1. SrGa4 [I4/mmm]: GGA-PBEsol lattice constant a 4.393 Å, lattice constant c 10.64 Å, density 5.930 g/cm³, mean distance to the nearest neighbour 2.712 Å [measured: a = 4.44, c = 10.75 Å (diffraction)]
2. Ti2NbCN2 [I4/mmm], on the lattice of Ti2HfCN2: vdW-DF-C09 density of states within about 0.2 eV of the Fermi level 0.363 states/eV per atom
3. rock-salt SrTe [Fm-3m], at 1 GPa: GGA-PBEsol mean electron mass 0.32 electron masses
4. AlB2-type HfB₂ [P6/mmm]: GGA-PBE volume 9.9 Å³ per atom [measured: volume 9.90 Å³/atom (diffraction)]
5. clausthalite (PbSe): revPBE calculated band gap 0.32 eV [measured: band gap 0.26 eV (295 K, optical absorption edge)]
6. 6H-SiC, initial space group P63mc: PBE+D3(BJ) (remark: doubtful: it includes the strain energy of another functional's geometry) energy relative to the zinc blende structure -0.49 meV/atom
7. rock-salt NaF, -1% [111] uniaxial strain: GGA-PBE volume 12.9 Å³ per atom [measured: unstrained NaF (Fm-3m): volume 12.44 Å³/atom (303 K, diffraction)]
8. matlockite-type BaFI [P4/nmm]: GLLB-SC (remark: doubtful) hole mass (harmonic mean over directions) 1.017 m_e
9. zinc-blende SiGe [F-43m], -1.5% biaxial strain in the (001) plane: r²SCAN calculated band gap 0.60 eV [measured: Si0.5Ge0.5 (alloy, amorphous): optical gap 1.45 eV (film, hydrogenated a-Si,Ge:H, about 50 at.% Ge, glow discharge, Tauc plot)]
10. ordered Sc₀.₂₅Ga₀.₂₅Al₀.₅N [P4mm]: PW91 hole mass (harmonic mean over directions) 0.323 m_e
11. α-Cr, at 6 GPa: GGA-PBEsol density of states within about 0.2 eV of the Fermi level 0.675 states/eV per atom, mean Fermi velocity 5.496 10⁵ m/s, shear modulus (Hill average) 136.8 GPa, Young's modulus (Hill average) 357.7 GPa, elastic constant C11 568.6 GPa, elastic constant C12 180.7 GPa [measured: Cr (Im-3m) at ambient pressure: shear modulus 115 GPa (polycrystal, 298 K), Young's modulus 279.1 GPa (293 K), C12 67.8 GPa (single crystal, 300 K); Cr (bcc, Im-3m) at ambient pressure: C11 339.8 GPa (298 K)]
12. MgCd2Se3 [P3m1]: SCAN energy of formation -0.94 eV per atom
13. rock-salt LiI, -1% [001] uniaxial strain: GGA-PBEsol volume 25.5 Å³ per atom [measured: unstrained LiI (Fm-3m): volume 27.00 Å³/atom (diffraction)]
14. ordered Cd₀.₅Zn₀.₅S [P4̄m2]: Stillinger-Weber (force field) (remark: without LO-TO splitting) top optical phonon 450 cm⁻¹
15. ε-Ti2N [P42/mnm], +2.4% biaxial strain in the (001) plane: GGA-PBEsol resistivity times mean free path, ρλ (along c) 7.818 10⁻¹⁶ Ω m², energy relative to the unstrained cell 19.51 meV/atom, mean in-plane stress, positive in tension 10.35 GPa
16. BeHgZnTe₃ [P3m1]: GGA-PBE elastic Debye temperature 195.7 K
17. FeSi-type RuSi [P2₁3]: LDA energy of formation -0.67 eV per atom [measured: RuSi (phase not stated): formation enthalpy -15.9 kcal/mol (298 K)]
18. zinc-blende BeS [F-43m]: GGA-PBEsol mean electron mass 0.36 electron masses
19. zinc-blende GaAs [F4̄3m], at 6 GPa: GGA-PBEsol calculated smallest direct gap 0.985 eV [measured: GaAs (cubic, F-43m) at ambient pressure: band gap 1.42 eV (direct)]
20. Al2PAs [P3m1], +1.2% biaxial strain in the (11-20) plane: GGA-PBE volume 22.6 Å³ per atom
21. ordered Ge₀.₅Si₀.₅C [P4̄m2], (100) biaxial strain, ε = -2%: GFN1-xTB (tight binding) volume 11.4 Å³ per atom
22. BeZnSe₂ [R3m], (0001) biaxial strain, ε = +1%: GGA-PBEsol lattice constant a 3.848 Å, lattice constant c 18.65 Å, density 4.840 g/cm³, mean distance to the nearest neighbour 2.286 Å, shortest distance from Zn to its first shell of neighbours 2.403 Å, longest distance from Zn to its first shell of neighbours 2.430 Å
23. delafossite LaCuO₂: PET-OMAD-S (machine-learned potential) lowest optical phonon at the zone centre (negative if imaginary) 100.9 cm⁻¹
24. TiCuAl2 [P4/mmm]: PW91 (remark: without LO-TO splitting) top optical phonon 372 cm⁻¹